Computed values

[vdW-DF2] Cd1 Te1, -1% isotropic strain within the (111) plane: atomic volume = 38.9 Å3/atom; vs expt.: unstrained Cd1 Te1 (F-43m): volume 34.01 Å³/atom (diffraction)
[SevenNet-l3i5+D3(BJ) (machine-learned potential)] Br2 I1 Nb1 O1 (space group C2): E_form = -1.42 eV atom⁻¹
[PBEsol+D3(BJ)] Mg3HgSe4 (space group P-43m), +2.4% biaxial strain in the (111) plane, other dimensions held: strain energy = 10.75 meV atom⁻¹, average in-plane normal stress (+ tensile, − compressive) = 2.555 GPa
[PET-OMAD-S (machine-learned potential)] Ba1 Mg2 Sb2 (space group Fddd): bulk modulus B = 35 GPa
[HSE06] Au1 Sb2 Sn1 (space group Cmmm), at 0.5 gigapascals: Fermi-surface average of vF = 9.927 10⁵ m/s
[SevenNet-l3i5 (machine-learned potential)] Ag1 In1 Zr6 (space group Pm-3): longitudinal wave velocity of the polycrystalline aggregate = 4.144 km s⁻¹, transverse acoustic velocity vT in polycrystalline form = 1.790 km s⁻¹, Debye temperature derived from elastic moduli = 214.1 K
[PET-OMat-S (machine-learned potential)] Ag2CdSnSTe3 (space group Cm), -2% uniaxial strain along [010]: wavenumber of the lowest-lying optical phonon at the Brillouin zone centre (negative if imaginary) = 28.26 1/cm
[LDA] ordered Cd₀.₅Hg₀.₂₅Zn₀.₂₅Te (space group P3m1) (remark: without LO-TO splitting): maximum zone-center phonon frequency (no LO-TO splitting) = 187 1/cm
[PET-MAD-S 1.6 (machine-learned potential)] Al1 Bi1 F6 (space group R-3), at 4 gigapascals: wavenumber of the lowest-lying optical phonon at the Brillouin zone centre (negative if imaginary) = 99.20 1/cm
[WC] ZnTe (space group P6422), +0.75% uniaxial strain along [0001] (remark: without LO-TO splitting): maximum zone-center phonon frequency (no LO-TO splitting) = 200 1/cm; vs expt.: unstrained ZnTe (zinc blende, F-43m): highest zone-centre phonon 177 cm⁻¹ (single crystal, 300 K, off-resonance Raman)
[PET-OMAD-S (machine-learned potential)] ordered GaP₀.₂₅As₀.₅Sb₀.₂₅ (space group P-4m2): E_form = -0.26 eV atom⁻¹
[PET-MAD-S 1.6 (machine-learned potential)] InAl3Sb2P2 (space group P3m1), +1.5% uniaxial strain along [1-100]: atomic volume = 26.3 Å3/atom
[PBEsol] SrSnF6 (space group P312), +1.8% shear strain between [11-20] and [1-100] (remark: without LO-TO splitting): maximum zone-center phonon frequency (no LO-TO splitting) = 570 1/cm
[HISS+SOC] Bi4Te3 (space group R-3m): calculated band gap Eg = 0.00 eV
[HSE06] Ga5N2P2As (space group Imm2): calculated band gap Eg = 1.33 eV
[SCAN] GaB2N3 (space group P3m1): calculated band gap Eg = 3.17 eV
[LDA] B8 MgO: atomic volume = 9.1 Å3/atom; vs expt.: MgO (Fm-3m): volume 9.28 Å³/atom (77 K, diffraction)
[r2SCAN+D3(BJ)-ATM] Au2 Hf1 Mg1 Si2 (space group P-6m2): E_form = -0.51 eV atom⁻¹
[PBEsol] Ga2 Mg1 Se3 Te1 (space group P1): Se–neighbour distance averaged over the 3 closest atoms = 2.483 Å
[HSE06] rocksalt TiC, uniaxial strain ∥ [111]: +2%: calculated band gap Eg = 0.00 eV
[HSE06] Ag1 Sc1 Sn1 (space group P-6m2), in the ScAgGa lattice: average DOS within approximately ±0.2 eV of the Fermi level = 0.387 states/eV per atom, Fermi-surface average of vF = 6.352 10⁵ m/s
[HISS] Fe1 Ga2 (space group Pmmm): calculated band gap Eg = 0.00 eV
[vdW-DF-cx] In1 Sn2 (space group Fmmm): atomic volume = 26.4 Å3/atom
[r2SCAN] ordered CrTe₁.₂₅Se₀.₇₅ (space group R3): atomic volume = 23.1 Å3/atom